TlLaF6 (Pmn21) | hybrid DFT (HSE06) | calculated electronic band gap: 4.98 eV
BaTiN2 (P4/nmm) | r2SCAN+rVV10 | magnetization M: 0.00 μ_B/atom
Th3P4 (I-43d) | DFT (r2SCAN) | mass per unit volume: 8.35 g cm⁻³ | E_hull (compound itself excluded from the hull): -97 meV per atom | cohesive energy: 6.11 eV atom⁻¹ [experimental value: density 8.59 g/cm³ (X-ray)]
Mn3OsO6 (P1), element: Os | PBEsol+U+V (U and V by linear response) | largest atomic magnetic moment from PBEsol+U+V: 4.06 μB
Rb2Te3 (Immm) | DFT (r2SCAN) | E_form: -0.87 eV atom⁻¹
RbCa2Ta3O10 (P4/mmm) | DFT (r2SCAN) | E_form: -3.14 eV atom⁻¹
ZrB (Pmmm) | DFT (PBE) | magnetization M: 0.00 μ_B/atom
RbLi4Ca2Sb3 (R-3m) | DFT (r2SCAN) | magnetization M: 0.00 μ_B/atom
LiYZrO4 (P2/c) | DFT (r2SCAN) | calculated electronic band gap: 5.09 eV
MgBeSe2 (I-42d) | DFT (r2SCAN) | high-frequency dielectric constant ε∞ (r2SCAN): 4.95
MgRh2Tl (I4/mmm) | DFT (r2SCAN) | E_form: -0.29 eV atom⁻¹
BaYCo4O7 (Cm) | r2SCAN+U | mean atomic volume: 13.6 A^3/atom [experimental value: BaYCo4O7 (P63mc): volume 13.54 Å³/atom (diffraction)]
CsRbAu2 (C2/c), compare: mixture | RPBE against the same mixture | ΔE_RPBE vs. competing-phase mixture: 49 meV per atom
Rb3Ag(CN)2 (P-3m1) | hybrid DFT (HSE06) | calculated smallest direct band-gap energy Eg,dir: 3.10 eV
K2CoH7 (Cm), no spin | DFT (r2SCAN) | calculated smallest direct band-gap energy Eg,dir: 2.84 eV
BeGa2O4 (Pm) | DFT (r2SCAN) | modulus of elasticity in shear: 51 GPa | modulus of elasticity in tension: 137 GPa
Na(PF6)Ar (F-43m) | DFT (PBE) | magnetization M: 0.00 μ_B/atom
PdGa2Te4 (I4/m), no spin | DFT (r2SCAN) | mean atomic volume: 30.2 A^3/atom
cotunnite-type CaH2 (Pnma) | DFT (r2SCAN) | mass per unit volume: 1.98 g cm⁻³ | E_hull (compound itself excluded from the hull): -350 meV per atom | cohesive energy: 2.92 eV atom⁻¹ [experimental value: density 1.9 g/cm³ (orthorhombic, calculated from unit cell), cohesive energy 2.75 eV per atom]
Na3BO3 (P-1) | DFT (r2SCAN) | mean atomic volume: 11.7 A^3/atom [experimental value: Na3BO3 (P21/c): volume 12.18 Å³/atom (diffraction)]
RbOH·H2O (Cmc21) | DFT (PBE) | mean atomic volume: 12.3 A^3/atom
Mg4MnO5 (I4/m), double counting: following, kelvin: 600 | PBEsol+DMFT at 600 K, paramagnetic | calculated energy gap of the paramagnetic state from dynamical mean-field theory: 4.1 eV | largest long-lived local moment along one axis in paramagnetic DMFT: 4.8 μB | highest DMFT-calculated instantaneous local moment along the quantization axis: 4.85 μB
MgSnO2(OH)2 (P21/c) | r2SCAN+rVV10 | E_form: -1.94 eV atom⁻¹
Ba2GaGeN (P21/m) | DFT (PBE) | mean atomic volume: 27.4 A^3/atom [experimental value: volume 26.90 Å³/atom (diffraction)]